First-principles data

orthorhombic scandium orthotantalate (Pmn21, no. 31) | MACE-MPA-0 (machine-learned potential) | mean atomic volume: 19.9 Å³ per atom
monoclinic MnS6F2 (C2/m, no. 12) | r2SCAN+rVV10 (remark: not the ground state) | mean atomic volume: 18.5 Å³ per atom
orthorhombic GaZnPdIr2FeTi2 (I212121, no. 24) | r2SCAN meta-GGA | mean atomic volume: 13.9 Å³ per atom
tetragonal InGe (P4/mmm, no. 123) | DFT (PBEsol) | mean atomic volume: 21.6 Å³ per atom
orthorhombic AuPt (Pmmn, no. 59) | r2SCAN+SOC | mean atomic volume: 16.3 Å³ per atom
full-Heusler GaNi2Nb | r2SCAN meta-GGA | mean atomic volume: 13.0 Å³ per atom
orthorhombic Bi2Zr6SbO6 (Fmmm, no. 69) | DFT (PBEsol) (remark: doubtful: it relaxed to a cell whose proportions differ from the given one's by over 8%) | mean atomic volume: 15.7 Å³ per atom
hexagonal Ga3PtFe2U3 (P-6, no. 174) | DFT (PBEsol) (remark: doubtful) | mean atomic volume: 16.6 Å³ per atom
orthorhombic SrRbCl3 (Pnma, no. 62) | r2SCAN meta-GGA | mean atomic volume: 33.5 Å³ per atom
cubic SnInNi (F-43m, no. 216) | SevenNet-l3i5 (machine-learned potential) | mean atomic volume: 20.3 Å³ per atom
trigonal nickel monoselenide (P-3m1, no. 164) | DFT-LDA | mean atomic volume: 17.4 Å³ per atom [experimental value: NiSe (P63/mmc): volume = 15.51 Å³/atom (diffraction)]
tetragonal Zr2HfCN2 (I4/mmm, no. 139) | r2SCAN+D3(BJ) | mean atomic volume: 12.1 Å³ per atom